Computed values

rock-salt lithium chloride was studied in PET-OMat, harmonic, on a structure that the potential relaxed and DFT didn't (remark: without LO-TO splitting), where its highest phonon wavenumber at q = 0 (without LO–TO splitting) equals 170 cm^-1. Measurements on LiCl (Fm-3m) find a highest zone-centre phonon of 201 cm⁻¹ (film, far-infrared transmission).
Within HSEsol, CdI2-type zirconium diselenide (remark: the highest polar mode's) is found to have a TO phonon frequency at Γ of 262 cm^-1.
monoclinic Ba₂V₄Te₃O₁₈ [C2/c, no. 15] was studied in RPBE (remark: it relaxed far from the starting structure), where its V/N equals 18.1 Å³/atom. In the lab, it shows a volume of 15.09 Å³/atom (293 K, diffraction).
monoclinic K₂Sn₂S₅ [C2/c, no. 15] was studied in B3LYP, where its V/N equals 28.8 Å³/atom.
A15 V₃Ge was studied in DFT (PBEsol), where its enthalpy of formation equals -0.39 eV per atom. In experiments on it, the formation enthalpy is -141.2 kJ/mol (cubic, 298 K).
Within HSE06+D3, rock-salt calcium sulfide [Fm-3m, no. 225] is found to have an enthalpy of formation of -2.49 eV per atom. When CaS (Fm-3m) is measured, the formation enthalpy is -482 kJ/mol, or -2.5 eV/atom (cubic).
Within PBE+D3, alpha-alumina is found to have an elastic stiffness coefficient c33 of 465 GPa, an elastic stiffness coefficient c44 of 140 GPa and an elastic stiffness coefficient c66 of 155 GPa. As measured, it has a C33 of 502 GPa (corundum, single crystal, adiabatic), a C44 of 146 GPa (α (sapphire), single crystal) and a C66 of 167 GPa (trigonal, single crystal).
Within r2SCANh, cubic spinel cadmium chromite is found to have a V/N of 11.3 Å³/atom. Measurements on CdCr2O4 (Fd-3m) find a volume of 11.34 Å³/atom (diffraction).
EuPO4 [P21/c] was studied in B3LYP, where its magnetic moment equals 1.00 μB/atom.
Within PBE+D3, CsCl-type ScCu is found to have a unit cell dimension a of 3.203 angstrom. As measured, ScCu (Pm-3m) has a = 3.256 Å (diffraction).
Within HSEsol, K2FeGe3Se8 [P21] is found to have a Fe spin magnetic moment ms of 3.45 μ_B.
Within r2SCAN meta-GGA, orthorhombic germanium disulfide is found to have an E_coh of 3.66 eV per atom. When GeS2 (phase not stated) is measured, the cohesive energy is 3.63 eV per atom (heats of formation).